1. K₅NaSe₃ (P6̄2m, no. 189), external pressure of 6 GPa: DFT-PBE computed band gap 1.1 eV
2. VPt₃Se₈ (P3̄m1, no. 164), uniaxial strain ε = -1% along [11̄00]: optB86b-vdW DOS within ~0.4 eV of EF 0.388 states/eV per atom, spin polarization ratio near the Fermi energy 41.25 %, largest on-site spin moment 1.598 Bohr magnetons
3. ordered Ge₀.₂₅Si₀.₇₅ (P3m1, no. 156), biaxial ε∥ = -3%, (0001) plane: DFT-PBE (remark: doubtful: the gap is so narrow that the bands may be inverted) CBM effective mass 0.25 m0
4. PtAu (P-6m2): DFT-PBEsol DOS within ~0.2 eV of EF 0.518 states/eV per atom, Fermi-surface average of vF 7.129 10⁵ m/s, modulus of rigidity (Hill average) 55.76 GPa, modulus of elasticity (Hill average) 154.6 GPa, total energy with respect to the CuPt structure type 27.20 meV atom⁻¹, νH 0.387
5. ordered Ga₀.₆Al₀.₄Sb (C2, no. 5): DFT-r2SCAN (remark: doubtful) CBM effective mass 0.16 m0
6. hexagonal La₂O₂S (P3̄m1, no. 164): MACE-MPA-0 (machine-learned potential) average volume per atom 20 A^3/atom [experiment: volume = 19.70 Å³/atom (diffraction)]
7. MoZrS₄, 2D form, same cell size and shape as MoReS₄: rSCAN workfunction 6.2 eV
8. Ba₂Bi₂O₅ (P2₁/c, no. 14), biaxial ε∥ = -1.2%, (001) plane: CHGNet 0.3.0 (machine-learned potential) energy relative to the unstrained structure 1.213 meV atom⁻¹, half-trace of the in-plane stress tensor (compression negative) -0.812 GPa